Computed values

[PBE] Bi2RuFeO6 (Cm, monoclinic): V/N = 13.5 Å³/atom
[GFN1-xTB (tight binding)] Ga2InP3 (P3m1): V/N = 23.5 Å³/atom
[r2SCAN] PbSn (R-3m, rhombohedral): V/N = 29.4 Å³/atom
[r2SCAN] stannite-type CZGS, under 4 GPa: V/N = 17.7 Å³/atom
[PBEsol] zinc-blende gallium(III) nitride (F-43m, cubic): V/N = 11.4 Å³/atom [observed: GaN (P63mc): volume 11.52 Å³/atom (diffraction)]
[LDA] zinc telluride (P6422, hexagonal): V/N = 24.0 Å³/atom [observed: ZnTe (F-43m): volume 28.22 Å³/atom (diffraction)]
[PBEsol] Ru7Co (Amm2, orthorhombic), -0.5% axial strain in the [001] direction: V/N = 12.9 Å³/atom
[CHGNet 0.3.0 (machine-learned potential)] Fe3AsO7 (R3m): V/N = 12.8 Å³/atom
[LDA] Sc3AlB2N6 (Cm, monoclinic): V/N = 11.7 Å³/atom
[PBE] Hg2SSe (P3m1): V/N = 29.1 Å³/atom
[r2SCAN] In6PAs5 (P3m1, trigonal): V/N = 28.0 Å³/atom
[PBEsol] Pt2Ge (P63/mmc, hexagonal): V/N = 15.3 Å³/atom
[r2SCAN] Li3Sb (Fm-3m): V/N = 17.6 Å³/atom [observed: volume 17.64 Å³/atom (diffraction)]
[r2SCAN] iron (I4/mmm, tetragonal), -1.6% axial strain in the [100] direction: V/N = 11.2 Å³/atom [observed: unstrained Fe (Im-3m): volume 11.64 Å³/atom (10 K, diffraction)]
[GFN1-xTB (tight binding)] ordered Ge0.125Sn0.875 (P-43m, cubic), +0.8% axial strain in the [110] direction: V/N = 32.7 Å³/atom
[EAM (force field)] Fe3Co2Cu7 (P-4m2, tetragonal), under 8 GPa: V/N = 11.1 Å³/atom